First-principles data

[DFT (PBE)] SnHfSr2O6 (C2/m): CBM effective mass = 0.40 m₀
[DFT (PBEsol)] AlRuLa2O6 (I4/m), (001) plane strained biaxially by -0.5%: out-of-plane strain normal to (001) = 0.403 %
[r2SCAN meta-GGA] VPtSi (F-43m): DOS within ~0.2 eV of E_F = 0.642 states/eV per atom, average electron speed at the Fermi level = 1.800 10⁵ m/s, spin polarization around the Fermi energy = 100 %, largest atomic spin magnetic moment = 1.128 μ_B
[r2SCAN meta-GGA] galena (PbS) (Fm-3m), +2.4% axial strain in the [001] direction: volume = 27.1 Å³/atom; vs observed: unstrained PbS (Fm-3m): volume = 25.98 Å³/atom (200 K, diffraction)
[DFT (PBEsol)] MgPbS2 (P4/mmm): c44 = 25.45 GPa, Poisson's ratio (Hill) = 0.258, v_L (polycrystal) = 4.553 km s⁻¹, polycrystalline transverse sound velocity = 2.599 km s⁻¹, Debye temperature from elastic constants = 306.1 K
[DFT (PBEsol)] columbite Nb2MgO6, +0.75% shear, axes [100] and [010]: theoretical lowest direct bandgap = 3.644 eV; vs observed: unstrained Nb2MgO6 (Pbcn): optical gap = 4.2 eV (single crystal, 15 K, optical absorption edge)
[PBE+U] Hf2CoKF11 (C2/m): E_f = -3.69 eV/atom
[DFT (PBE)] Sn3Ti2O10 (P42/mnm): volume = 11.8 Å³/atom
[DFT (PBE)] MoW (Cmmm), (010) plane strained biaxially by +1.5%: lowest zone-center optical phonon frequency (negative if imaginary) = 126.1 cm^-1
[DFT (PBE)] CoRh (Pm-3m) (remark: doubtful): DOS within ~0.2 eV of E_F = 1.454 states/eV per atom
[DFT (PBEsol)] Ti2SnPbO6 (P4/mmm): directionally averaged hole effective mass (harmonic mean) = 0.387 m₀
[PBE0@PBE] GeSiO4 (P21): theoretical VBM–CBM gap = 6.88 eV